Simulation summary

compound  space group  system  theory  remark  result  expt.
Hf2Ti2CN2  Imm2  -  HSE06  -  density of states within about 0.2 eV of the Fermi level 0.410 states/eV per atom  -
Na-Rb-Au compound NaRbAu2  P4/mmm  -  LDA  -  density of states within about 0.2 eV of the Fermi level 0.136 states/eV per atom  -
Ni2Al  Cmc21  -  PBEsol  -  density of states within about 0.2 eV of the Fermi level 0.752 states/eV per atom  -
rhombohedral nickel carbide  -  under uniaxial strain of -1% in the [11-20] direction  BEEF-vdW  -  density of states within about 0.2 eV of the Fermi level 0.657 states/eV per atom; energy relative to the unstrained cell 0.457 meV/atom; uniaxial stress, positive in tension -1.441 GPa  -
Fe-Ni compound FeNi5  P-62m  -  r2SCAN  -  density of states within about 0.2 eV of the Fermi level 0.914 states/eV per atom; spin polarisation near the Fermi level -68.93 %; largest spin moment on one atom 3.133 μB  -
L12 TiPd3  Pm-3m  biaxially strained by +1.5% in the (111) plane, cell otherwise fixed  HISS  doubtful: the average over energy may be far from the value at the Fermi level itself, and can even change the other way  density of states within about 0.2 eV of the Fermi level 0.316 states/eV per atom  -
Hf-Ga-Pb compound Hf4GaPb  I422  using the Hf4AlPb cell parameters  r2SCAN+SOC  -  density of states within about 0.2 eV of the Fermi level 0.559 states/eV per atom  -
Ti2Pt2Ni2InAl  P-4m2  -  LDA  -  density of states within about 0.2 eV of the Fermi level 0.802 states/eV per atom  -
scandium oxide (Sc6O)  P-31m  under uniaxial strain of -3% in the [0001] direction  r2SCAN-L  -  density of states within about 0.2 eV of the Fermi level 1.428 states/eV per atom; energy relative to the unstrained cell 7.889 meV/atom; uniaxial stress, positive in tension -3.844 GPa  -
MnP-type nickel monosilicide  Pnma  under uniaxial strain of -3% in the [001] direction  r2SCAN  -  density of states within about 0.2 eV of the Fermi level 0.225 states/eV per atom; energy relative to the unstrained cell 5.107 meV/atom; uniaxial stress, positive in tension -4.742 GPa  -
D019 Mn3Sn  -  -  HSE06  -  density of states within about 0.2 eV of the Fermi level 0.468 states/eV per atom; spin polarisation near the Fermi level -59.33 %; largest spin moment on one atom 4.293 μB  ordered moment = 3 μB (hexagonal, AB-stacked breathing kagome, for Mn, neutron diffraction)
Ru-Cu-Al compound Ru2CuAl3  Cmmm  using the Ru2AuAl3 cell parameters  HSE06  -  density of states within about 0.2 eV of the Fermi level 0.233 states/eV per atom  -
iron nickel mercury nitride (FeNi2HgN)  P4/mmm  -  r2SCAN  doubtful: two programs disagree under PBEsol  density of states within about 0.2 eV of the Fermi level 0.430 states/eV per atom; spin polarisation near the Fermi level -21.58 %  -
Pd-Au compound PdAu5  Cmmm  -  r2SCAN  -  density of states within about 0.2 eV of the Fermi level 0.295 states/eV per atom  -
Cu2Co2PtNi  P4/mmm  -  AM05  -  density of states within about 0.2 eV of the Fermi level 1.165 states/eV per atom; spin polarisation near the Fermi level -68.56 %; largest spin moment on one atom 1.661 μB  -
Mg-Pd-Zn compound Mg3Pd4Zn2  P-3m1  -  HSE06  -  density of states within about 0.2 eV of the Fermi level 0.255 states/eV per atom  -